## MnP-type NiSi in Pnma, no. 62, pressure: 4 GPa
PBEsol results
a: 5.096 Å
lattice constant b: 3.313 Å
c lattice constant: 5.484 Å
crystal density: 6.226 g/cm³
⟨dNN⟩: 2.254 Å
shortest center-to-vertex distance in the Ni coordination polyhedron: 2.254 Å
experiment: NiSi (orthorhombic, Pnma) at ambient pressure: density 5.92 g/cm³ (theoretical density); NiSi (Pnma): a = 5.18, b = 3.34, c = 5.62 Å (diffraction, on the paper's own axes)

## tetragonal Th2In in I4/mcm, no. 140
r2SCAN results
a: 7.848 Å
c lattice constant: 6.002 Å
crystal density: 10.40 g/cm³
⟨dNN⟩: 3.224 Å
experiment: a = 7.787, c = 6.113 Å

## trigonal GeBiSb3Te7 in P3m1, no. 156
rev-vdW-DF2 results
a: 4.325 Å
c lattice constant: 23.73 Å
crystal density: 6.652 g/cm³
⟨dNN⟩: 3.044 Å

## monoclinic RuPtGeSi in P2_1, no. 4, -1.5% equibiaxial strain in (010)
PBE results
a: 4.792 Å
lattice constant b: 4.925 Å
c lattice constant: 4.818 Å
crystal density: 11.59 g/cm³
⟨dNN⟩: 2.516 Å
shortest center-to-vertex distance in the Ge coordination polyhedron: 2.534 Å

## MnFeNi6 in P4/mmm, +1% biaxial strain in the (001) plane
PBE results
a: 3.595 Å
c lattice constant: 7.028 Å
crystal density: 8.464 g/cm³
⟨dNN⟩: 2.503 Å
shortest center-to-vertex distance in the Ni coordination polyhedron: 2.492 Å
maximum first-shell Ni–neighbour separation r_max: 2.542 Å

## cubic BaV4Ag3O12 in Im-3, no. 204
PBE+U results
a: 7.671 Å

## rhombohedral TiAl3O6 in R3, no. 146, +0.75% equibiaxial strain in (0001)
PBEsol results
a: 4.924 Å
c lattice constant: 13.19 Å
crystal density: 4.044 g/cm³
⟨dNN⟩: 1.894 Å
shortest center-to-vertex distance in the O coordination polyhedron: 1.870 Å
maximum first-shell O–neighbour separation r_max: 2.113 Å

## trigonal CdZnSSe in P3m1, no. 156
PBE results
a: 4.120 Å
c lattice constant: 6.759 Å
crystal density: 4.827 g/cm³
⟨dNN⟩: 2.442 Å
shortest center-to-vertex distance in the S coordination polyhedron: 2.354 Å
maximum first-shell S–neighbour separation r_max: 2.550 Å